DFT results

When Y4C2SeS in R3m, rhombohedral (superlattice with 2/2 periodicity) is calculated with hybrid DFT (HSE06), the calculated band gap is 0.98 eV.
We ran DFT (r2SCAN) on the hafnium iron arsenide Hf2Fe3As2 in R3m, rhombohedral and found that its calculated band gap is 0.79 eV.
We ran hybrid DFT (HSE06) on the yttrium zinc nitride Y3ZnN in Pm-3m, cubic and found that its calculated band gap is 0.00 eV.
We ran DFT (LDA) on a 2D sheet of CrSCl (2L, θ = 180°, Cl atop Cr) and found that its calculated band gap is 0.62 eV.
When the tin selenide Sn3Se in Pmm2, orthorhombic is calculated with DFT-PBEsol, the calculated band gap is 0.00 eV.
When the hafnium zirconium aluminum nitride HfZr2AlN in Cmcm, orthorhombic is calculated with HISS, the calculated band gap is 0.00 eV.
When intermetallic AgBi in Pmma, orthorhombic is calculated with DFT-PBEsol, the calculated band gap is 0.00 eV. Experiment gives AgBi (phase not stated) a band gap of 0 eV (a metal, no gap).
We ran hybrid DFT (HSE06) on Sc2VPO8 in P2/c, monoclinic (superlattice with 2/2 periodicity) and found that its calculated band gap is 4.63 eV. When ScV0.5P0.5O4 (alloy, I41/amd) is measured, the band gap is 3.46 eV (295 K, diffuse reflectance).